PBE run on FeTcMoB₂ in #65 finished: formation enthalpy = -0.39 eV atom⁻¹
r²SCAN run on PtB in #194 finished: formation enthalpy = 0.07 eV atom⁻¹
r²SCAN run on double perovskite RuNiLa₂O₆ finished: formation enthalpy = -2.51 eV atom⁻¹
PBE run on Y₂CaBaO₅ in #63 finished: formation enthalpy = -3.19 eV atom⁻¹
PBE run on Al₂AgI₇ in #43, no spin finished: formation enthalpy = -0.61 eV atom⁻¹
PBE+U run on Mn₇O₈ in #225 finished: formation enthalpy = -1.97 eV atom⁻¹
PBE run on In₄Au₁₁Eu₅ in #87 finished: formation enthalpy = -0.62 eV atom⁻¹
r2SCAN+rVV10 run on GaAcN in #12 finished: formation enthalpy = -0.89 eV atom⁻¹
PBE run on D022 TaPd3 in I4/mmm finished: formation enthalpy = -0.49 eV atom⁻¹; vs observed: formation enthalpy = -144.4 kJ/mol (direct synthesis calorimetry at 1473 K)
r²SCAN run on LiBiF4 in I41/a finished: formation enthalpy = -2.80 eV atom⁻¹
r²SCAN run on AgO in #14 finished: formation enthalpy = -0.16 eV atom⁻¹; vs observed: formation enthalpy = -3 kcal/mol (298 K)
r2SCAN+rVV10 run on WCdLi₄N₄ in #121 finished: formation enthalpy = -0.60 eV atom⁻¹
PBE run on MgSm₂Si₂ in #127 finished: formation enthalpy = -0.70 eV atom⁻¹
r²SCAN run on Fe₄BP in #174 finished: formation enthalpy = -0.27 eV atom⁻¹
r²SCAN run on Be₄LaNaN₄ in #97 finished: formation enthalpy = -1.13 eV atom⁻¹
r2SCAN+U run on MnNaO₂ in #14 finished: formation enthalpy = -2.02 eV atom⁻¹